IrBaAs2 [C2/m] by r²SCAN => rigidity modulus 30 GPa, Young's modulus 79 GPa
AlCuTeS [Cc], H in an interstitial position (H_i) by r2SCAN, against HSE06's band edges => donor ionization energy 1.68 eV, min(E_T − E_V, E_C − E_T) for the deepest defect level 0.91 eV, acceptor level above the VBM 0.91 eV, defect formation energy of interstitial hydrogen in the +1 charge state for E_F at the top of the valence band 1.06 eV
Ru3Sr2O12 [I41/a] by r²SCAN => rigidity modulus 16 GPa, Young's modulus 42 GPa
Y5Si3H [P63/mcm] by r²SCAN => compression modulus 81 GPa
AlCu4Sr [Cmmm] by r²SCAN => atomic volume 16 Å³ per atom
C40 TaSi2 by r²SCAN => rigidity modulus 157 GPa, Young's modulus 373 GPa; vs experimental value: shear modulus = 151 GPa (295 K, resonant ultrasound spectroscopy), Young's modulus = 357 GPa
Sn2RhNiCo2Mn2 [P-4m2] by r²SCAN => largest site-resolved magnetic moment 3.70 μ_B, saturation magnetization 1.14 T, Fermi-level spin polarization magnitude 74 %, energy of the lowest non-ferromagnetic order relative to the ferromagnetic state 65 meV per magnetic atom
C9O17S [Cm] by r2SCAN+D3 => rigidity modulus 3 GPa, Young's modulus 8 GPa
AlZn2CuSe4 (101) surface [I-42m] by r2SCAN+rVV10 => surface energy σ 0.7 J/m2
AlThLa2C [P4/mmm] by PBEsol => rigidity modulus 44 GPa, Young's modulus 108 GPa
TiPdCl6 [C2] by r²SCAN => E_form -1.4 eV per atom
Heusler ScCu2In [Fm-3m], face: (1 0 0) by r2SCAN, with faces that a learned potential relaxed and DFT didn't => formation energy of a 5 nm nanoparticle from MLIP-relaxed slabs (no DFT relaxation) -0.143 eV per atom
V5BaTl3O15 [P-1] by r2SCAN+rVV10 => atomic volume 16 Å³ per atom
Ga2TaTi2C2 [P-3m1] by r²SCAN => E_form -0.7 eV per atom
In2Se3 [Cm] by r2SCAN+rVV10 => calculated density 5.64 g/cc, energy relative to competing phases 30 meV atom⁻¹, atomisation energy per atom 3.32 eV per atom; vs experimental value: In2Se3 (phase not stated): cohesive energy = 3.05 eV per atom (heats of formation); In2Se3 (α): density = 5.77 g/cm³ (X-ray density)
Co4Nd4NaKSi4 [P4mm] by r2SCAN+rVV10 (remark: 4f moments left out) => largest site-resolved magnetic moment 0.79 μ_B, saturation magnetization 0.00 T, Fermi-level spin polarization magnitude 0.00 %, energy of the lowest non-ferromagnetic order relative to the ferromagnetic state -9 meV per magnetic atom